DFT results

Task: estimate the hybrid DFT (HSE06) result for the (100) BLiO3Sr surface (P21/c, monoclinic) (O-terminated, with Li beneath, from the bulk band edges).
Answer: conduction band minimum below the vacuum level 0.5 eV

Q: What does hybrid DFT (HSE06) give for the (In(Hf)–In(Hf)) defect complex in monoclinic hafnium(IV) oxide?
A: The metastable (0/-) level relative to the valence band maximum is 1.68 eV, the metastable (0/-) level's depth below the conduction band minimum is 4.00 eV, the metastable (-/2-) level relative to the valence band maximum is 0.90 eV and the metastable (-/2-) level's depth below the conduction band minimum is 4.78 eV.

Task: estimate the DFT (r2SCAN) result for the (100) intermetallic Fe3NiAl4 surface (P4/mmm, tetragonal) (terminated by a half layer of Al, with Fe3Ni beneath).
Answer: mean tensile surface stress (τ_11 + τ_22)/2 1.3 N/m

Q: What does hybrid DFT (HSE06) give for N(Se) in ZnRh2Se4 (zinc rhodium selenide) (Fd-3m, cubic)?
A: The (+/-) level relative to the valence band maximum is 0.40 eV and the (+/-) level's depth below the conduction band minimum is 0.93 eV.

Q: What does DFT (r2SCAN) give for the (110) surface of RbCuO2 (Cmcm) (ending in Rb over 2 O)?
A: The E − E_VBM of occupied surface states is 0.12 eV and the mean tensile surface stress (τ_11 + τ_22)/2 is 0.1 N/m.

Q: What does DD-RSH-CAM give for Li(Ca) in PbSb2O6-type calcium metaantimonate?
A: The (0/-) level relative to the valence band maximum is 2.52 eV and the (0/-) level's depth below the conduction band minimum is 4.17 eV.

Q: What does r2SCAN+rVV10 give for a neutral As vacancy in SrAs3 (C2/m) (site 8j at 0.14 0.23 0.81, As-rich)?
A: The formation energy is 1.2 eV.

Q: What does r2SCAN with HSE06 band edges give for Mg(i) in magnesium diselenite (Pbcn, orthorhombic) (remark: further charges may be stable)?
A: The (2+/+) level relative to the valence band maximum is 1.98 eV, the (2+/+) level's depth below the conduction band minimum is 2.42 eV, the (+/0) level relative to the valence band maximum is 2.04 eV and the (+/0) level's depth below the conduction band minimum is 2.36 eV.

Task: estimate the r2SCAN with HSE06 band edges result for C(N) in Ca6GaN5 (calcium gallium nitride) (P63/mcm, hexagonal) (on the 6g position, fractional coordinates 0.7, 0, 0.25).
Answer: no. of unpaired electrons for defect charge +1 2, no. of unpaired electrons for defect charge 0 1 and no. of unpaired electrons for defect charge -1 0.00

Q: What does DFT (r2SCAN) give for the (0001) surface of Ti6O2N (P-31m) (ending in 2 O over 3 Ti and, on the other side, ending in 3 Ti over N)?
A: The average surface energy of the two slab faces is 2.18 J/m2 and the mean tensile surface stress averaged over in-plane directions is -0.2 N/m.

Task: estimate the r2SCAN+rVV10 with HSE06 band edges result for F on Se's site in 3R-WSe2 (R3m) (site 3a at 0 0 0.25).
Answer: ZPL energy for hole capture by the 0 charge state 0.84 eV, Franck–Condon shift for hole capture at charge 0 0.43 eV, ⟨ħω⟩ (h⁺ capture, initial q = 0) 20 meV, HR factor S, lower limit (h⁺ capture, charge state 0) 21.9, classical activation barrier to radiationless hole capture at a centre of charge 0 0.10 eV and luminescence band maximum for radiative capture of a hole by the defect with charge 0 0.41 eV

Q: What does DFT (r2SCAN) give for CaCu5-type Cu5Eu?
A: The magnetic moment at the Eu site is 6.73 Bohr magnetons.
In experiments on it, the ordered moment is 7 μB (single crystal, for Eu, 2 K, saturation magnetisation).